Task: estimate the r2SCAN result for an Y_Sr center in tetragonal ZnSr₂N₂ in I4/mmm, tetragonal (substituted fraction x = 1/10).
Answer: substitutional energy -1.1 eV

Task: estimate the LDA result for the (110) face of NaCl-type BaS (17.8 Å thin film).
Answer: ionization potential (IP) 4.0 eV
Measurements on BaS (cubic, Fm-3m) find an ionisation energy of 4.9 eV (298 K, photoelectric threshold).

Task: estimate the PBEsol result for the (100) face of orthorhombic Zn₃SeTe₂ in Imm2, orthorhombic (6.3 Å thin film).
Answer: electron affinity 3.8 eV

Q: What does r2SCAN give for a neutral V_N center in trigonal In₃NPAs in P3m1, trigonal (calculated in a cell of 24 atoms)?
A: The avg. 1NN radial relaxation around the defect (+ outward, − inward) is 0.015 Å and the maximum host-atom displacement is 0.519 Å.

Task: estimate the LDA result for tetragonal ordered Si₀.₅Ge₂.₅N₄ in I-4, tetragonal (remark: doubtful).
Answer: hole conductivity effective mass (directional harmonic mean) 1.399 mₑ

Q: What does PBEsol give for the (001) face of α-Fe (12.9 Å thin film)?
A: The E_vac − EF is 4.1 eV.
When the (001) surface of Fe (Im-3m) is measured, the work function is 4.4 eV ((001) face, approximate value).

Q: What does LDA give for a neutral V_O center in alpha-quartz SiO₂ in P3₂21, trigonal (in the oxygen-rich limit, using a cell of 27 atoms) (remark: doubtful: it includes the strain energy of another functional's geometry)?
A: The defect formation enthalpy ΔHf is 5.8 eV.

Task: estimate the PBE result for the (110) face of monoclinic Pb₆S₅Se in P2/m, monoclinic (7.4 Å thin film).
Answer: average nearest-neighbor distance ⟨dNN⟩ 2.739 Å, extent of the slab's atomic coordinates along the surface normal 6.225 Å and shortest interatomic distance d_min 2.694 Å

Q: What does PBEsol+D3(BJ) give for the (110) face of chalcopyrite AlAgS₂ (9.9 Å thin film)?
A: The electron affinity is 4.1 eV.

Task: estimate the PBEsol result for HfSnO4 in Cmmm (under +3% of biaxial strain in the (001) plane ({001} on the underlying tetragonal axes)).
Answer: calculated largest energy gap near the Fermi level 2.039 eV and calculated energy gap between occupied and unoccupied states 2.039 eV

Q: What does PBE give for the (100) surface of Cr2Tl in I4/mmm (7.6 Å film) (remark: doubtful)?
A: The E_vac − EF is 4.0 eV.

Q: What does PET-OMAD-S+D3(BJ) (machine-learned potential) give for tetragonal GaInCdSe₄ in I-4, tetragonal?
A: The Voigt–Reuss–Hill shear modulus is 19.55 GPa, the isotropic Young's modulus in the Voigt–Reuss–Hill (VRH) scheme is 50.68 GPa, the elastic constant C11 is 58.15 GPa, the elastic constant C12 is 36.70 GPa, the elastic constant C13 is 33.30 GPa and the elastic constant C33 is 51.46 GPa.

Q: What does PBE give for the (001) surface of Rh in Fm-3m (11.5 Å film)?
A: The E_vac − EF is 5.1 eV.
When Rh (Fm-3m) is measured, the work function is 4.7 eV.

Q: What does PBE+D3 give for a neutral V_Ge center (site 1 of 2) in rhombohedral GaCuGe₂O₆ in R3, rhombohedral (40-site supercell, all Δμ = 0 relative to the elemental phases) (remark: doubtful: it includes the strain energy of another functional's geometry)?
A: The defect formation enthalpy ΔHf is 1.5 eV.

Q: What does MACE-MPA-0 (machine-learned potential) give for the (11-20) surface of CaCN2 in R-3m (9.3 Å film)?
A: The surface energy is 0.7 J m⁻².

Task: estimate the HSE06@PBE result for orthorhombic HgYCsSe₃ in Cmcm, orthorhombic.
Answer: calculated Eg 2.3 eV
When HgYCsSe3 (Cmcm) is measured, the band gap is 2.54 eV (single crystal, (001) face, single-crystal optical absorption).

Task: estimate the LDA result for the (100) face of orthorhombic ordered In₀.₂Ga₀.₄Al₀.₄P in Imm2, orthorhombic (5.8 Å thin film).
Answer: electron affinity 5.4 eV

Q: What does PBEsol give for the (100) face of orthorhombic ordered Si₁.₅Ge₀.₅C in Imm2, orthorhombic (4.7 Å thin film)?
A: The surface energy is 1.8 J m⁻².

Task: estimate the PBE result for a neutral Hf vacancy (site 1 of 2) in Hf2TiGeO8 in Cm (36-atom cell) (remark: doubtful).
Answer: net spin magnetic moment per cell 2 μ_B

Task: estimate the optB86b-vdW result for the (10-10) surface of Ti2CN in R-3m (5.2 Å film) (remark: doubtful: it includes the strain energy of another functional's geometry).
Answer: surface energy 3.9 J m⁻²

Task: estimate the PBEsol result for a neutral O interstitial in rutile ZnF2 in P42/mnm (24-atom cell, Zn-rich).
Answer: defect formation enthalpy ΔHf 2.8 eV

Q: What does BLYP give for the (010) face of monoclinic Ga₃As₂Sb in Cc, monoclinic (10.7 Å thin film)?
A: The calculated Eg is 0.8 eV.

Task: estimate the PBEsol result for the (11-20) face of trigonal Al₃P₂As in P3m1, trigonal (7.8 Å thin film).
Answer: ionization potential (IP) 5.6 eV

Q: What does LDA give for a neutral V_Bi center (site 1 of 2) in monoclinic WTiBi₂O₈ in C2, monoclinic (24-site supercell, all Δμ = 0 relative to the elemental phases) (remark: doubtful: it includes the strain energy of another functional's geometry)?
A: The defect formation enthalpy ΔHf is 7.2 eV.

Task: estimate the PBE result for cubic Hf₄C₃N in Pm-3m, cubic.
Answer: K0 243 GPa

Task: estimate the vdW-DF-cx result for the (11-20) face of hexagonal MoN in P6₃/mmc, hexagonal (5.7 Å thin film).
Answer: E_vac − EF 4.1 eV
In experiments on MoN (phase not stated), the work function is 5.33 eV (capacitor top electrode material).

Task: estimate the r2SCAN result for the (010) face of monoclinic BaSe₂ in C2/c, monoclinic (4.8 Å thin film).
Answer: average nearest-neighbor distance ⟨dNN⟩ 2.651 Å, extent of the slab's atomic coordinates along the surface normal 3.245 Å and shortest interatomic distance d_min 2.378 Å

Q: What does PBEsol give for a Bi_V center in tetragonal Cr₂VO₆ in P4₂/mnm, tetragonal (substituted fraction x = 1/4)?
A: The unit-cell parameter a is 4.492 Å, the c-axis lattice parameter is 8.755 Å, the average bond length at the dopant site (6 nearest neighbors) is 2.114 Å and the relative change in mean atomic volume is 3.875 %.

Task: estimate the PET-OMAD-S+D3(BJ) (machine-learned potential) result for monoclinic AlCuSSe in Cc, monoclinic.
Answer: average volume per atom 19 Å3/atom

Task: estimate the PBE+D3(BJ) result for tetragonal YOI in P4/nmm, tetragonal.
Answer: unit-cell parameter a 3.914 Å, c-axis lattice parameter 9.099 Å, density ρ 5.522 g/cm^3, average nearest-neighbor distance ⟨dNN⟩ 2.612 Å and mean bond length at the Y site for 4-fold coordination 2.242 Å
When it is measured, a = 3.93 Å.

Q: What does PBE give for a (001)-cut slab of NiGe (thickness ≈ 12 Å, Al substituted for the outermost Ge)?
A: The E_vac − EF is 4.0 eV.

Task: estimate the vdW-DF-cx result for an atomically thin sheet of monoclinic MoNbSe₄ in Cm, monoclinic (2 ML).
Answer: D(E) averaged from about 0.2 eV below to about 0.2 eV above EF 0.649 states/eV per atom